## Zn$_{2}$BiBr [R3m]
r²SCAN+D3(BJ) results
remark: doubtful: it includes the strain energy of another functional's geometry
heat of formation: -0.19 eV/atom

## Co2PdSi6 [P-3m1]
WC results
remark: doubtful: it includes the strain energy of another functional's geometry
heat of formation: -0.46 eV/atom

## LiAlHf$_{2}$O$_{6}$ [Pmm2]
PW91 results
volume per atom: 12.9 Å3/atom

## VMn$_{2}$ [P-3m1]
RPBE results
D(E$_{F}$): 1.187 states/eV per atom
mean Fermi velocity ⟨v$_{F}$⟩: 3.255 10⁵ m/s

## Ta$_{2}$N$_{2}$PBr [Pc]
PBE results
density of states within about 0.4 eV of the Fermi energy: 0.357 states/eV per atom

## Na2SnTeO6 [R-3]
PBEsol results
remark: doubtful
average nearest-neighbour interatomic distance: 2.017 angstrom
unit-cell parameter c: 13.41 angstrom
mean Te-site bond distance (CN = 6): 1.936 angstrom

## Cs2Sn2Cl3Br3 [Pmm2], +2.4% biaxial strain in the (001) plane, other dimensions held
r2SCAN results
computed E$_{g}$: 1.44 eV
expt.: unstrained CsSnCl1.5Br1.5 (alloy, Pm-3m): band gap = 2.26 eV (diffuse reflectance)

## Ni$_{4}$GeSi$_{3}$ [R3], -3.6% biaxial strain in the (0001) plane, other dimensions held
PET-OMat-S (machine-learned potential) results
energy difference ΔE with respect to the unstrained lattice: 39.44 meV per atom
average in-plane stress (σ$_{xx}$ + σ$_{yy}$)/2 (tensile > 0): -16.35 GPa